{"formula": "Ti2TaMoS8", "sg": "Imm2", "case": "neutral sulfur vacancy (site 1 of 4), 24-atom supercell, referenced to the pure elements", "xc": "HSE06+D3(BJ)", "remark": "doubtful: it includes the strain energy of another functional's geometry", "formation energy [eV]": 3.73}
{"formula": "Pd2Ni", "sg": "I4/mmm", "xc": "DFT (PBEsol)", "longitudinal speed of sound in a polycrystal [km/s]": 5.209, "transverse speed of sound in a polycrystal [km/s]": 2.584, "elastic Debye temperature [K]": 364.6}
{"formula": "TaNi2Te3", "case": "freestanding sheet", "xc": "WC", "work function [eV]": 4.54}
{"formula": "Zr2Ir", "sg": "I4/mcm", "case": "(101) surface, 8.5 Å film", "xc": "DFT (PBEsol)", "work function [eV]": 3.79}
{"formula": "alpha-NaHg", "xc": "PET-OMat-S (machine-learned potential)", "formation energy [eV per atom]": -0.26, "observed": "formation enthalpy = -47.3 kJ/mol (powder, 291 K, calorimetry)"}
{"formula": "Sc3Se", "sg": "Cmcm", "xc": "HISS+SOC", "density of states within about 0.4 eV of the Fermi level [states/eV per atom]": 0.649}
{"formula": "LaAs5", "sg": "P2_1/m", "case": "neutral arsenic vacancy (3-fold site), 36 atoms per supercell", "xc": "r2SCAN meta-GGA", "remark": "doubtful: a label or description may not fit the structure that was computed", "mean outward shift of the defect site's first shell of neighbours [Å]": -0.688}
{"formula": "CsNaTiO3", "sg": "Cmcm", "case": "vanadium substituting for titanium, substituted fraction x = 1/8", "xc": "r2SCAN meta-GGA", "remark": "doubtful", "computed widest gap near the Fermi level [eV]": 2.334}
{"formula": "TiAl2", "sg": "P6_3/mmc", "xc": "DFT-LDA", "density of states within about 0.4 eV of the Fermi level [states/eV per atom]": 0.512}
{"formula": "La2HfO5", "sg": "Cmcm", "case": "zirconium substituting for lanthanum, substituted fraction x = 1/8", "xc": "HSE06 hybrid DFT", "computed widest gap near the Fermi level [eV]": 4.088, "computed gap between filled and empty levels [eV]": 0.736, "net spin moment of the cell [μB]": 1, "largest spin moment on one atom [μB]": 0.032}
{"formula": "Nb5WCN5", "sg": "Cm", "case": "neutral N vacancy (site 2 of 5), 36-atom cell", "xc": "HSE06 hybrid DFT", "density of states within about 0.4 eV of the Fermi level [states/eV per atom]": 0.147}
{"formula": "VMo6", "sg": "R-3m", "xc": "HISS", "density of states within about 0.2 eV of the Fermi level [states/eV per atom]": 0.368}
{"formula": "cubic BaNbO3", "case": "antimony substituting for niobium, substituted fraction x = 1/7", "xc": "PBEsol+DMFT", "largest lasting moment of a d shell in the paramagnet [μB]": 0.166, "largest instantaneous moment of a d shell [μB]": 1.464}
{"formula": "In4Ga2P3Sb3", "sg": "P1", "case": "neutral In vacancy (site 1 of 4), 36-atom cell", "xc": "HSE06 hybrid DFT", "density of states within about 0.4 eV of the Fermi level [states/eV per atom]": 0.186}
{"formula": "Ti3Al", "sg": "Pm-3n", "xc": "r2SCAN meta-GGA", "lattice constant a [Å]": 5.110}
{"formula": "Ni2Si(111) surface", "sg": "Fm-3m", "case": "9.1 Å slab", "xc": "DFT-LDA", "density of states within about 0.2 eV of the Fermi level [states/eV per atom]": 0.532}
{"formula": "TlCdAsBr6(11-20) surface", "sg": "P312", "case": "6.9 Å slab", "xc": "r2SCAN meta-GGA", "surface energy [J/m²]": 0.08}
{"formula": "VWAl(11-20) surface", "sg": "P3m1", "case": "10.8 Å slab", "xc": "MS0", "remark": "doubtful: it includes the strain energy of another functional's geometry", "surface energy [J/m²]": 2.72}
{"formula": "ordered Na0.5Li0.5O(11-20) surface", "sg": "P6_3/mmc", "case": "8.2 Å slab", "xc": "r2SCAN meta-GGA", "ionization energy [eV]": 3.88}
{"formula": "Ba4Zr3O10", "sg": "I4/mmm", "case": "bromine substituting for oxygen (site 3 of 4), substituted fraction x = 1/20", "xc": "HSE06 hybrid DFT", "remark": "doubtful: it includes the strain energy of another functional's geometry", "substitution energy [eV]": 4.50}
{"formula": "ScPdCuSn", "sg": "F-43m", "case": "neutral Pd-on-Cu antisite, 32-atom cell", "xc": "HSE06 hybrid DFT", "density of states within about 0.4 eV of the Fermi level [states/eV per atom]": 0.272}
{"formula": "Te2As2S", "sg": "C2/m", "xc": "r2SCAN+D3(BJ)", "shear modulus (Hill average) [GPa]": 23.55, "Young's modulus (Hill average) [GPa]": 58.15, "Poisson's ratio (Hill average)": 0.234}
{"formula": "Ni2AuSn4", "sg": "R-3m", "xc": "DFT (PBEsol)", "formation energy [eV per atom]": -0.27}
{"formula": "NaZr2AsTe2", "sg": "R-3m", "case": "neutral As vacancy, 24-atom cell, from the pure elements", "xc": "HSE06 hybrid DFT", "remark": "doubtful: it includes the strain energy of another functional's geometry", "formation energy [eV]": 4.29}